[DFT-r2SCAN] InThMo2N5 (P3): theoretical electronic band gap = 0.0 eV
[HSE06, with r2SCAN's spin-orbit correction and a shift set by hand] Sr4PbTe5 (#87), light: 638, lifetime: 1, gap: HSE06, bands: semilocal, shift: -0.12 (remark: with an input set by hand): theoretical absorber band gap in the cell = 1.67 eV
[DFT-r2SCAN] MgMn2N2 (#137): ρ_calc = 4.42 g/cm3, energy above the convex hull of competing phases = 135 meV atom⁻¹, cohesive energy (E_coh) = 4.12 eV per atom
[DFT-r2SCAN] Mo3C2H (#189): magnetic moment = 0.2 μB/atom
[r2SCAN+rVV10] Co2NbMoS6 (#166): E_f = -0.9 eV per atom
[r2SCAN+DMFT at 600 K with J = 0.85 eV and a fixed double counting] VMn3C (Pm-3m), j: 0.85, double counting: fixed, bands: r2scan, kelvin: 600: spectral weight on magnetic ions normalised to the total at the poorer edge of the DMFT energy gap, assigned 0 if there is no gap or a broad band sets it = 0.00 %
[DFT-HSE06] K4Re2OCl10 (#139): theoretical electronic band gap = 2.6 eV
[r2SCAN+rVV10] Sr2Y2Se5 (#62): magnetic moment = 0.0 μB/atom
[diffusion Monte Carlo on cohesion (with LDA's fixed nodes)] PBrO4 (#82): diffusion Monte Carlo cohesive energy = 3.56 eV per atom
[DFT-r2SCAN] Ga2RuO5 (P-1): ρ_calc = 5.93 g/cm3, energy above the convex hull of competing phases = 114 meV atom⁻¹, cohesive energy (E_coh) = 4.91 eV per atom
[DFT-PBEsol] TiNb3VTe2Se6 (#194), (10-12) face: specific surface energy = 0.9 J/m^2
[DFT-r2SCAN] CuNbO4 (Imma): volume per atom = 13 Å3/atom
[r2SCAN+rVV10] YF3 (#63): volume per atom = 12 Å3/atom; vs measured: YF3 (Pnma): volume 11.95 Å³/atom (diffraction)
[DFT-r2SCAN] MnCoGa2 (P4/mmm): highest magnetic moment on any atom = 3.38 Bohr magnetons, saturation magnetic polarisation J_s = 0.00 T, magnitude of the spin polarisation P at the Fermi energy = 0.00 %, energy change from FM to the most stable non-FM ordering = -119 meV per magnetic atom; vs measured: MnCoGa2 (Fm-3m): saturation moment per atom 0.335 μB (5 K, magnetometry)
[DFT-r2SCAN] NiIr7 (#225), (110) face: work function = 5.0 eV
[DFT-r2SCAN] LaB6 (#221): magnetic moment = 0.0 μB/atom
[PBEsol+DMFT at 600 K] BaSrCrRuO6 (#186), double counting: following, kelvin: 600: spectral weight on magnetic ions normalised to the total at the poorer edge of the DMFT energy gap, assigned 0 if there is no gap or a broad band sets it = 45 %
[DFT-HSE06] Al2CrO5 (#63): E_f = -2.7 eV per atom
[r2SCAN+U] Fe2ScVO6 (#146): volume per atom = 11 Å3/atom
[r2SCAN+rVV10] NbCo2As3 (#187): volume per atom = 15 Å3/atom
[r2SCAN+rVV10] SnMoN2 (#31): ρ_calc = 7.20 g/cm3, cohesive energy (E_coh) = 5.05 eV per atom, electronic DOS g(E_F) = 0.149 per eV per atom
[r2SCAN+U] BeMn2F6 (#142): ρ_calc = 4.11 g/cm3, energy above the convex hull of competing phases = 46 meV atom⁻¹
[r2SCAN+rVV10] In2GeTe4 (#1): theoretical smallest direct gap = 0.92 eV
[r2SCAN+rVV10] Ni2P2O6·10H2O (#8): ρ_calc = 2.41 g/cm3, energy above the convex hull of competing phases = 60 meV atom⁻¹, cohesive energy (E_coh) = 3.98 eV per atom
[DFT-r2SCAN] BaMg3O4 (#31): magnetic moment = 0.0 μB/atom
[DFT-r2SCAN] Na2Rh2Cd2B (#139): volume per atom = 20 Å3/atom
[a photovoltaic cell's simulation (drift-diffusion, with HSE06's gap and AMSET on r2SCAN's bands)] MgHgSe2 (I-42d), light: 638, lifetime: 1, gap: HSE06, bands: semilocal: optical-to-electrical conversion efficiency under 638 nm laser irradiation = 47.6 %, open-circuit voltage (V_OC) at a laser wavelength of 638 nm = 1.19 V, short-circuit current per unit incident power under 638 nm laser illumination = 496 mA/W, FF (laser, λ = 638 nm) = 80 %
[r2SCAN+DMFT at 600 K with a fixed double counting] NbCr2P2 (#147), double counting: fixed, bands: r2scan, kelvin: 600: spectral weight on magnetic ions normalised to the total at the poorer edge of the DMFT energy gap, assigned 0 if there is no gap or a broad band sets it = 0.00 %
[r2SCAN+U+rVV10] MgCo2Si4O10F2 (#2) (remark: the magnetic order is undecided): highest magnetic moment on any atom = 2.63 Bohr magnetons, saturation magnetic polarisation J_s = 0.31 T, energy change from FM to the most stable non-FM ordering = 0.0 meV per magnetic atom
[r2SCAN+rVV10] Mn2Al3 (#139), without spin polarization: theoretical electronic band gap = 0.0 eV; vs measured: Mn2Al3 (phase not stated): band gap 0 eV (metallic, no gap)
[DFT-r2SCAN] Ca5Cu4S7 (#194): volume per atom = 19 Å3/atom
[DFT-r2SCAN] Tl2PoTe3 (#12): modulus of rigidity (G) = 14 GPa, E-modulus = 34 GPa